DFT results

crystal & space group & system & functional & volume per atom [Å^3/atom] & experiment \\
\hline
TlNaF$_2$ (thallium sodium fluoride) & R$\bar{3}$m & - & r2SCAN+D3(BJ) & 16.0 & - \\
ScCoSi (scandium cobalt silicide) & Pnma & - & PBE & 14.6 & - \\
intermetallic TaAl & P4/mmm & +2% uniaxial strain along [001] & PBEsol & 16.5 & - \\
Cs$_3$CuF$_5$ (cesium copper fluoride) & P4/mbm & +3% uniaxial strain along [110] & r2SCAN & 22.7 & - \\
ordered AlSb$_{0.75}$As$_{0.25}$ & P$\bar{4}$3m & - & PET-MAD-S 1.6 (machine-learned potential) & 27.8 & - \\
high quartz (silica) & - & +2% biaxial strain in the (10-10) plane & LDA & 13.7 & unstrained SiO2 (P6222): volume 13.23 Å³/atom (diffraction) \\
Cs$_2$AgYF$_6$ (cesium silver yttrium fluoride) & P4/mmm & P4/mmm order with 33% unlike pairs & PET-OMAD-S (machine-learned potential) & 20.2 & - \\
ordered Mg$_{0.5}$Cd$_{0.5}$S$_5$ & C2/m & - & PBE+D3(BJ) & 22.1 & - \\
vanadium dioxide(R) & - & no spin & PBE & 9.8 & VO2 (P42/mnm): volume 9.77 Å³/atom (diffraction) \\
CaCdC2O6 & R-3 & +1.5% biaxial strain in the (10-10) plane & PET-OMat-S (machine-learned potential) & 12.6 & - \\
Cd$_2$S$_2$SeSn & P3m1 & - & PBE & 28.5 & - \\
CdZnTe2 & R3m & -1.5% biaxial strain in the (0001) plane & bond-order (force field) & 30.1 & - \\
ordered Zr$_{0.5}$Ti$_{0.5}$S$_{1.5}$Se$_{0.5}$ & P3m1 & +2% uniaxial strain along [11-20] & r2SCAN+D3(BJ) & 21.8 & - \\
rutile CrO2 & P42/mnm & -1.6% biaxial strain in the (110) plane & PBEsol & 9.1 & unstrained CrO2 (P42/mnm): volume 9.50 Å³/atom (diffraction) \\
ordered InP$_{0.25}$As$_{0.5}$Sb$_{0.25}$ & P3m1 & P3m1 order with 20% unlike pairs & r2SCAN & 29.4 & - \\
rock-salt tungsten mononitride & - & - & r2SCAN+SOC & 10.2 & WN (P-6m2): volume 10.23 Å³/atom (diffraction) \\
Ta3N5 & Imm2 & +3% biaxial strain in the (001) plane & LDA & 11.7 & unstrained Ta3N5 (Cmcm): volume 12.82 Å³/atom (diffraction) \\
As$_2$B$_3$Sb & Cc & - & PET-MAD-S 1.6 (machine-learned potential) & 15.1 & - \\
Cd$_4$O$_4$SbY & P4/mmm & at 5 GPa & PET-OMAD-S (machine-learned potential) & 16.7 & - \\
AlBSb$_2$ & C2/m & - & vdW-DF-C09 & 22.6 & - \\
Ag2InSn & P3m1 & +1.6% biaxial strain in the (0001) plane & PBEsol & 21.3 & - \\
ZrNbCrN3 & Imm2 & -2.25% biaxial strain in the (001) plane & PBEsol & 10.1 & - \\
TiMoSi$_4$ (titanium molybdenum silicide) & F222 & - & PBEsol & 13.5 & - \\
TiSi3O8 & P3 & - & r2SCAN & 17.4 & - \\